xenotime-type LuPO$_4$
functional: BLYP, Reuss's bound, as under hydrostatic pressure
bulk modulus B$_0$: 128 GPa
experiment: bulk modulus 169.3 GPa (Hill average of elastic constants measured by Brillouin scattering)

α-BiB$_3$O$_6$ (space group C2, No. 5)
functional: rVV10
bulk modulus B$_0$: 49 GPa
experiment: bulk modulus 38 GPa (high-pressure powder XRD)